First-principles data

PBEsol predicts that FeO2 (space group P42nm) has a largest atomic spin magnetic moment of 1.372 μB.
r2SCAN predicts that monoclinic FePS (space group P21/c) has a lowest zone-centre optic mode frequency (negative when imaginary) of 203.3 1/cm.
DD-RSH-CAM predicts that trigonal LaYCu2O4 (space group P-3m1) (superlattice with 1/1 periodicity) has a calculated band gap E_g of 4.84 eV.
r2SCAN+D4 gives trigonal In3Al3NP5 (space group P3m1) (+1.5% strain along [1-100], no Poisson relaxation) an E_strained − E_unstrained of 2.157 meV atom⁻¹ and a longitudinal stress in uniaxial tension (+) or compression (−) of 2.193 GPa.
HSE06 predicts that Hf2Ir6C (space group Fm-3m) has a DOS near E_F (about ±0.2 eV) of 0.339 states/eV per atom.
r2SCAN predicts that TaNbRu (space group Fmm2) has a density of 12.57 g/cc, an average nearest-neighbor distance of 2.753 Å, a Ta–neighbour distance averaged over the 14 closest atoms of 2.964 Å and a Nb–neighbour distance averaged over the 14 closest atoms of 2.968 Å.
r2SCAN predicts that orthorhombic Ca2SnTe3 (space group Immm) (ε_[010] = +1%, uniaxial) (remark: without LO-TO splitting) has a highest phonon wavenumber at q = 0 (without LO–TO splitting) of 178 1/cm.
SevenNet-0 (machine-learned potential) predicts that orthorhombic In4AlSb3As2 (space group Imm2) (with the lattice vectors of Ga4AlSb3As2) has a lowest zone-centre optic mode frequency (negative when imaginary) of 26.53 1/cm.
PET-MAD-S 1.6 (machine-learned potential) predicts that tetragonal BeGeN2 (space group I-42d) (under biaxial strain of +0.8% in the (100) plane) has a Tr(κ_L)/3 at 300 K of 73.15 W/mK, a lattice thermal conductivity κ_⊥ (normal to c) at 300 K of 71.53 W/mK, a c-axis component of the lattice thermal conductivity tensor at 300 K of 76.37 W/mK and a mean κ_lat of the monoisotopic crystal at T = 300 K of 87.63 W/mK.
LAK gives monoclinic AgInSeS (space group Pm) a calculated band gap E_g of 0.00 eV.
HSE06 predicts that monoclinic ScGaBi2S6 (space group Pm) has a highest Γ-point phonon frequency of the simulation cell of 360.9 1/cm and a ΔH_mix relative to ScBiS3 (P21/m) and GaBiS3 (P21/m) of 22.71 meV atom⁻¹.
PET-OMAD-S (machine-learned potential) gives Sc2Zn3Al (space group Cm) a modulus of rigidity (Hill average) of 44.17 GPa, an E_Hill of 111.8 GPa, an isotropic Poisson ratio (VRH) of 0.266, a polycrystalline longitudinal sound velocity of 5.227 km s⁻¹, a S-wave velocity of the polycrystalline material of 2.951 km s⁻¹ and a θ_D^el of 379.5 K.
rVV10 gives monoclinic WF5 (space group C2/c) a ΔH_f of -2.57 eV/atom. As measured, WF5 (C2/m) has a formation enthalpy of -1457 kJ/mol, or -2.517 eV/atom (alkaline hydrolysis calorimetry).
HSE06 gives trigonal MoSeTe (space group P-3m1) a DOS near E_F (about ±0.2 eV) of 0.311 states/eV per atom.
HSE06 gives hexagonal Ta4W3 (space group P6/mmm) (remark: doubtful: it includes the strain energy of another functional's geometry) a ΔH_f of -0.03 eV/atom.
CAM-B3LYP predicts that MgCdSn2P4 (space group I-4) has a calculated lowest direct bandgap of 4.085 eV.